Formula, Space group, System, Theory, Remark, Result, expt.
C14H10N4O4, "P-1, triclinic", uniaxial strain ε = -1.6% along [100], r2SCAN+D3(BJ), -, lattice parameter a 3.568 angstrom; b lattice parameter 7.529 angstrom; unit-cell edge length c 12.34 angstrom; crystal density 1.543 g/cc; mean nearest-neighbour distance 1.139 angstrom; distance from carbon to the closest atom in its first coordination shell 1.079 angstrom, "C14H10N4O4 (P-1): a = 3.684, b = 7.582, c = 12.451 Å (single crystal, 298 K, single-crystal X-ray diffraction, on the paper's own axes)"
ordered Ta0.5Nb0.5Rh3, "P4/mmm, tetragonal", -, r2SCAN, -, lattice parameter a 5.470 angstrom; unit-cell edge length c 3.871 angstrom; crystal density 12.78 g/cc; mean nearest-neighbour distance 2.735 angstrom; distance from rhodium to the closest atom in its first coordination shell 2.734 angstrom; longest center-to-vertex distance in the Rh coordination polyhedron 2.736 angstrom, -
ordered Zr0.8Ti0.2O, "C2/m, monoclinic", -, r2SCAN, -, lattice parameter a 9.899 angstrom; b lattice parameter 4.426 angstrom; unit-cell edge length c 6.261 angstrom; crystal density 6.239 g/cc; mean nearest-neighbour distance 2.171 angstrom; β angle of the conventional unit cell 107.0 deg, -
FeGe2, "I4/mcm, tetragonal", uniaxial strain ε = -0.75% along [001], r2SCAN, -, lattice parameter a 5.927 angstrom; unit-cell edge length c 4.872 angstrom; crystal density 7.805 g/cc; mean nearest-neighbour distance 2.513 angstrom; distance from iron to the closest atom in its first coordination shell 2.436 angstrom; longest center-to-vertex distance in the Fe coordination polyhedron 2.552 angstrom, "unstrained FeGe2 (CuAl2 type, I4/mcm): a = 5.906, c = 4.95 Å; unstrained FeGe2 (tetragonal, I4/mcm): density = 7.7 g/cm³"
AlO, Imm2, -3% biaxial strain in the (010) plane, HSE06, -, lattice parameter a 2.864 angstrom; b lattice parameter 8.482 angstrom; unit-cell edge length c 4.625 angstrom; crystal density 2.540 g/cc; mean nearest-neighbour distance 1.786 angstrom; distance from aluminum to the closest atom in its first coordination shell 1.786 angstrom, -
KMg4PAs2, P4/mmm, at 1 GPa, HSE06, -, lattice parameter a 4.357 angstrom; unit-cell edge length c 10.11 angstrom; crystal density 2.746 g/cc; mean nearest-neighbour distance 2.738 angstrom; distance from magnesium to the closest atom in its first coordination shell 2.582 angstrom; longest center-to-vertex distance in the Mg coordination polyhedron 2.714 angstrom, -
Mg2GeSiO6, "Cc, monoclinic", uniaxial strain ε = -2.4% along [001], r2SCAN, -, lattice parameter a 9.510 angstrom; b lattice parameter 8.957 angstrom; unit-cell edge length c 4.953 angstrom; crystal density 3.939 g/cc; mean nearest-neighbour distance 1.741 angstrom; distance from magnesium to the closest atom in its first coordination shell 1.980 angstrom, -
PAt3, R-3, +0.75% biaxial strain in the (0001) plane, rev-vdW-DF2, -, lattice parameter a 7.230 angstrom; unit-cell edge length c 20.10 angstrom; crystal density 7.237 g/cc, -
In5N2P2Sb, "R3m, rhombohedral", at 4 gigapascals, r2SCAN, -, lattice parameter a 3.896 angstrom; unit-cell edge length c 49.87 angstrom; crystal density 5.971 g/cc; mean nearest-neighbour distance 2.327 angstrom; distance from indium to the closest atom in its first coordination shell 2.121 angstrom; longest center-to-vertex distance in the In coordination polyhedron 2.509 angstrom, -
Au8In2Bi, "P-1, triclinic", "(100) biaxial strain, ε = +1.6%", r2SCAN, -, lattice parameter a 5.095 angstrom; b lattice parameter 5.812 angstrom; unit-cell edge length c 8.145 angstrom; crystal density 14.93 g/cc; mean nearest-neighbour distance 2.869 angstrom; distance from gold to the closest atom in its first coordination shell 2.780 angstrom, -
HfNi2Si2, I4/mmm, +0.5% uniaxial strain along [110], r2SCAN, -, lattice parameter a 3.731 angstrom; unit-cell edge length c 9.583 angstrom; crystal density 8.766 g/cc; mean nearest-neighbour distance 2.370 angstrom; distance from silicon to the closest atom in its first coordination shell 2.244 angstrom; longest center-to-vertex distance in the Si coordination polyhedron 2.295 angstrom, -
TiHf2TaSi4, Pmmm, -, r2SCAN, -, lattice parameter a 3.721 angstrom; b lattice parameter 4.623 angstrom; unit-cell edge length c 7.537 angstrom; crystal density 8.941 g/cc; mean nearest-neighbour distance 2.622 angstrom; distance from hafnium to the closest atom in its first coordination shell 2.689 angstrom, -
NaClF, I4/mmm, +1.6% biaxial strain in the (110) plane, HSE06, -, lattice parameter a 3.379 angstrom; unit-cell edge length c 19.13 angstrom; crystal density 2.355 g/cc; mean nearest-neighbour distance 2.196 angstrom; distance from sodium to the closest atom in its first coordination shell 2.301 angstrom; longest center-to-vertex distance in the Na coordination polyhedron 2.422 angstrom, -
C7H9N, "Fdd2, orthorhombic", -, HSE06+D3, -, lattice parameter a 13.85 angstrom; b lattice parameter 14.52 angstrom; unit-cell edge length c 6.185 angstrom; crystal density 1.145 g/cc; mean nearest-neighbour distance 1.131 angstrom; distance from hydrogen to the closest atom in its first coordination shell 1.083 angstrom, "a = 13.782, b = 14.805, c = 6.317 Å (120 K, diffraction, on the paper's own axes)"
MoIrNi, "P21/m, monoclinic", -, r2SCAN, -, lattice parameter a 4.611 angstrom; b lattice parameter 4.312 angstrom; unit-cell edge length c 4.646 angstrom; crystal density 14.34 g/cc; mean nearest-neighbour distance 2.585 angstrom; β angle of the conventional unit cell 119.6 deg, -
MnAgCu2, R-3m, at 10 GPa, r2SCAN, -, lattice parameter a 4.182 angstrom; unit-cell edge length c 10.28 angstrom; crystal density 9.277 g/cc; mean nearest-neighbour distance 2.561 angstrom; distance from manganese to the closest atom in its first coordination shell 2.560 angstrom; longest center-to-vertex distance in the Mn coordination polyhedron 2.576 angstrom, -
Mg12Ag2AlGa, Cmmm, -0.5% biaxial strain in the (001) plane, PBEsol, -, lattice parameter a 6.389 angstrom; b lattice parameter 15.84 angstrom; unit-cell edge length c 6.446 angstrom; crystal density 3.076 g/cc; mean nearest-neighbour distance 2.934 angstrom; distance from aluminum to the closest atom in its first coordination shell 2.890 angstrom, -
NaAgGaBO4, I-4, -, r2SCAN, -, lattice parameter a 4.874 angstrom; unit-cell edge length c 7.366 angstrom; crystal density 5.226 g/cc; mean nearest-neighbour distance 1.749 angstrom, -
Ag3InP2O8, C2/m, +1.5% biaxial strain in the (001) plane, HSE06, -, lattice parameter a 8.890 angstrom; b lattice parameter 5.633 angstrom; unit-cell edge length c 7.230 angstrom; crystal density 5.783 g/cc; mean nearest-neighbour distance 1.738 angstrom; distance from oxygen to the closest atom in its first coordination shell 1.524 angstrom, -
AlW3, "Immm, orthorhombic", -, r2SCAN, -, lattice parameter a 3.199 angstrom; b lattice parameter 4.433 angstrom; unit-cell edge length c 8.793 angstrom; crystal density 15.41 g/cc; mean nearest-neighbour distance 2.678 angstrom, -
Mn3Pd4In, "I4/mmm, tetragonal", -, PBEsol, not the ground state, lattice parameter a 4.119 angstrom; unit-cell edge length c 14.14 angstrom; crystal density 9.764 g/cc; mean nearest-neighbour distance 2.687 angstrom, -
PbGe3C2, "P3m1, trigonal", "(11-20) biaxial strain, ε = -1.5%", r2SCAN, -, lattice parameter a 3.641 angstrom; unit-cell edge length c 9.042 angstrom; crystal density 7.101 g/cc; mean nearest-neighbour distance 2.043 angstrom; distance from germanium to the closest atom in its first coordination shell 1.936 angstrom; longest center-to-vertex distance in the Ge coordination polyhedron 2.200 angstrom, -
In2AlN2As, "P3m1, trigonal", "(0001) biaxial strain, ε = -2%", r2SCAN, -, lattice parameter a 3.574 angstrom; unit-cell edge length c 18.50 angstrom; crystal density 5.833 g/cc; mean nearest-neighbour distance 2.108 angstrom; distance from arsenic to the closest atom in its first coordination shell 2.334 angstrom; longest center-to-vertex distance in the As coordination polyhedron 2.659 angstrom, -
ordered Si0.5Sn0.5, "I-4, tetragonal", "(001) biaxial strain, ε = +0.8%", HSE06, -, lattice parameter a 9.522 angstrom; unit-cell edge length c 5.947 angstrom; crystal density 4.521 g/cc; mean nearest-neighbour distance 2.519 angstrom; distance from tin to the closest atom in its first coordination shell 2.607 angstrom; longest center-to-vertex distance in the Sn coordination polyhedron 2.789 angstrom, -